We ran r2SCAN meta-GGA on ScFe2Si2 in Pbcm and found that its magnetic moment is 0.0 μ_B/atom.

When rhombohedral hafnium indium nitride Hf6InN in R-3, #148 is calculated with r2SCAN meta-GGA, the ρ is 12.68 g cm⁻³, the formation energy ΔEcp relative to the most competing phases is 67 meV/atom, the E_coh per atom is 6.22 eV atom⁻¹ and the density of states at the Fermi level is 0.74 per eV per atom.

When tetragonal titanium nickel silicide Ti4Ni4Si7 in I4/mmm, #139 is calculated with r2SCAN meta-GGA, the incompressibility is 184 GPa.

We ran r²SCAN+U on orthorhombic sodium calcium manganese oxide NaCaMnO4 in Cmcm, #63 and found that its volume per atom is 14 Å³ per atom.

When alpha-V2O5 in Pmmn is calculated with r²SCAN+U, the theoretical VBM–CBM gap is 2.3 eV. Experiment gives it a band gap of 2.2 eV (indirect).

When orthorhombic intermetallic YNi2In in Pmma, #51 is calculated with r²SCAN+rVV10, the incompressibility is 103 GPa.

We ran the RPA on the bulk modulus (on r²SCAN's orbitals) on tetragonal Ra5Sb2O2 in P4/mmm, #123 and found that its B_RPA is 38.5 GPa.

When LaSbS3 in Pna21 is calculated with r2SCAN meta-GGA, the formation enthalpy is -1.4 eV atom⁻¹.

We ran DFT-LDA on CsCl-type GaIr in Pm-3m, #221 (compare: structure) and found that its volume V calculated within the local density approximation (LDA) is 13.47 Å³ per atom and its energy of formation ΔEf (DFT-LDA) is -0.401 eV atom⁻¹. When GaIr (Pm-3m) is measured, the volume is 13.55 Å³/atom (diffraction) and the formation enthalpy is -86.6 kJ/mol (298 K, direct synthesis calorimetry).

We ran the RPA on the rivals' mixture (on r²SCAN's orbitals) on trigonal GaGeO3 in P-31m, #162 and found that its ΔE_RPA relative to the competing phase mixture is 55 meV/atom.

We ran r2SCAN meta-GGA on tetragonal zirconium nickel phosphide ZrNi4P2 in P42/mnm, #136 and found that its ρ is 7.64 g cm⁻³, its formation energy ΔEcp relative to the most competing phases is -20 meV/atom, its E_coh per atom is 5.29 eV atom⁻¹ and its density of states at the Fermi level is 0.82 per eV per atom.

When rock-salt ZrN in Fm-3m is calculated with r2SCAN meta-GGA, the formation enthalpy is -1.9 eV atom⁻¹. Experiment gives it a formation enthalpy of -365.5 kJ/mol (298 K).

When monoclinic ScBr2Cl in C2/m, #12 is calculated with r²SCAN+rVV10, the formation enthalpy is -2.1 eV atom⁻¹.

When YAl2N3 in Cmc21 is calculated with HSE06 hybrid DFT, the theoretical VBM–CBM gap is 3.4 eV.

When Chevrel-phase Mo6BaSe8 is calculated with r2SCAN meta-GGA, the magnetic moment is 0.0 μ_B/atom.

We ran r²SCAN+rVV10 on trigonal AlGeTe3 in P-31m, #162 and found that its magnetic moment is 0.0 μ_B/atom.

When tetragonal hafnium titanium oxide Hf2TiO6 in P42/mnm, #136 is calculated with HSE06 hybrid DFT, the theoretical lowest direct bandgap is 4.36 eV.

When MgAgSb in F-43m is calculated with r2SCAN meta-GGA, the ρ is 5.72 g cm⁻³ and the E_coh per atom is 2.62 eV atom⁻¹.

We ran r2SCAN meta-GGA on trigonal titanium oxide Ti3O in P-31c, #163 and found that its shear modulus is 53 GPa and its E-modulus is 144 GPa.

When orthorhombic Ho3O4Cl in Cmcm, #63 is calculated with r²SCAN+rVV10, the ρ is 7.52 g cm⁻³ and the formation energy ΔEcp relative to the most competing phases is 19 meV/atom.

When triclinic intermetallic Fe4Al3 in P1, #1 is calculated with r2SCAN meta-GGA, the incompressibility is 134 GPa.

We ran G₀W₀@HSE06 on tetragonal SnGa4Sb2Se in I-42m, #121 and found that its lowest direct QP gap from one-shot GW starting from HSE06 is 0.79 eV and its difference between the lowest direct and fundamental band gaps (E_dir − Eg) from G₀W₀ on top of HSE06 is 0.00 eV.

When trigonal strontium bismuth telluride Sr2Bi2Te5 in P-3m1, #164 is calculated with r²SCAN+rVV10, the shear modulus is 20 GPa and the E-modulus is 49 GPa.

We ran r2SCAN meta-GGA on orthorhombic intermetallic Cr2Rh3 in Cmcm, #63 and found that its largest site-resolved magnetic moment is 2.68 μ_B, its volume magnetization μ0M is 0.00 T, its Fermi-level spin polarization magnitude is 0.00 % and its ferromagnetic stabilization energy relative to the lowest competing magnetic order is -211 meV per magnetic atom.